1. YGa3N4 (space group Cmmm): DFT (r2SCAN) calculated E_gap 0.00 eV
2. TiSi6C7 (space group R3m), uniaxial ε_[0001] = +1.5%, ε⊥ = 0: GFN1-xTB (tight binding) calculated E_gap 0.35 eV
3. Ge15Si (space group Pm), under 3 GPa: WC (remark: doubtful: the gap is so narrow that the bands may be crossed or inverted) calculated E_gap 0.05 eV
4. InAlGa2N3P (space group Pm), -3% biaxial strain in (001), no Poisson relaxation: HSEsol calculated E_gap 0.61 eV
5. CoSiH3 (space group Cmcm), under 4 GPa: r2SCAN+rVV10 calculated E_gap 0.00 eV
6. Ag3Pt (space group Pm-3m), +2.25% biaxial strain in the (001) plane: PW91 calculated E_gap 0.00 eV
7. Cu4InBi (space group P-6m2), at 12 GPa: DFT (PBE) calculated E_gap 0.00 eV
8. WTiTe4, atomically thin sheet: hybrid DFT (HSE06) calculated E_gap 0.00 eV
9. Pb2Si3C4Ge (space group P3m1), +1.5% biaxial strain in (0001), no Poisson relaxation: r2SCAN+rVV10 calculated E_gap 0.00 eV
10. AlB2N3 (space group C2/m), at 1 GPa: HSE06@PBE calculated E_gap 4.44 eV
11. ZrSSe (space group C2/m), -0.75% uniaxial strain along [010]: PBE+D3(BJ) calculated E_gap 0.37 eV; vs experiment: unstrained ZrSSe (alloy, P-3m1): band gap 1.32 eV (optical absorption)
12. MoTaW2 (space group P4/mmm): PW91 calculated E_gap 0.00 eV